Calculated properties

compound	symmetry	system	measured	method	remark	atomic volume [Å^3/atom]
Hf3Nb5C2N6	Amm2	-	-	PBE	-	11.3
ZrMoO₅	Pm	-	-	PET-MAD-S 1.6 (machine-learned potential)	-	13.6
Bi₃TeSe₂	P3̄m1	(0001) plane strained biaxially by -3%	-	PBE+D3(BJ)	-	29.7
GaAlTeO₆	P4̄2₁m	-	-	PBE	-	10.4
TaMoN₂	P6̄m2	-	-	PET-OMat-S (machine-learned potential)	-	10.5
chalcopyrite copper aluminium diselenide	-	-	volume 21.54 Å³/atom (diffraction)	SevenNet-l3i5 (machine-learned potential)	-	22.2
W₃MoGe₂Si₆	C2/m	(100) plane strained biaxially by -1%	-	PBE	-	13.9
Pb₂MgF₆	I4/mmm	-	-	SevenNet-0 (machine-learned potential)	-	14.2
monoclinic Cr₃Se₄	-	uniaxial strain ε = -2% along [010]	-	PBE	-	19.8
1T-hafnium disulphide	-	(0001) plane strained biaxially by +1%	-	PBE+D3(BJ)	-	21.9
SnMgO₂	Imma	(001) plane strained biaxially by +3%	-	rev-vdW-DF2	-	17.3
GaAlSeS	P3m1	(0001) plane strained biaxially by -1.2%	-	r2SCAN+D3(BJ)	-	22.8
CoNi2Cu	C2/m	-2% biaxial strain in the (001) plane	-	PET-OMat-S (machine-learned potential)	-	10.8
Li₄I₃Cl	Pm3̄m	-	-	PBE	-	25.1
Ru₃RhAl₄	Im3̄m	-	-	rVV10	-	13.7
bcc antimony	-	-	Sb (R-3m): volume 30.14 Å³/atom (diffraction)	r2SCAN	-	26.9
In₃GaSe₄	I4̄2m	-	-	PET-OMAD-S (machine-learned potential)	-	25.5
Li₂ZnZrH₈	P1̄	pressure: 5 GPa	-	MACE-MPA-0 (machine-learned potential)	-	8.3
LiMnS₂	R3̄m	(101̄0) plane strained biaxially by -0.75%	-	PBE	not the ground state	16.1
C15 TiCo₂	-	uniaxial strain ε = +3% along [001]	unstrained TiCo2 (Fd-3m): volume 12.55 Å³/atom (diffraction)	PBE	-	12.3
cadmium antimonide	Pbca	(001) plane strained biaxially by +0.75%	unstrained CdSb (Pbca): volume 28.46 Å³/atom (diffraction)	PBE+D3	-	29.6
FeB-type titanium monosilicide	Pnma	(001) plane strained biaxially by -1.5%	-	PET-OMat-S (machine-learned potential)	-	14.6
platinum silicide	P2₁3	-	PtSi (Pnma): volume 14.95 Å³/atom (diffraction)	PBEsol	-	14.7
omega-phase hafnium	-	-	Hf (P63/mmc): volume 22.38 Å³/atom (diffraction)	PBEsol	-	21.7